{"compound": "AlB2-type ZrB2", "space_group": "P6/mmm", "method": "HSE06", "mean atomic volume [Å3/atom]": 10.2, "lab value": "volume 10.18 Å³/atom (diffraction)"}
{"compound": "monoclinic Cs₂MgPbSe₃S", "space_group": "Cm", "method": "HSE06", "mean atomic volume [Å3/atom]": 33.7}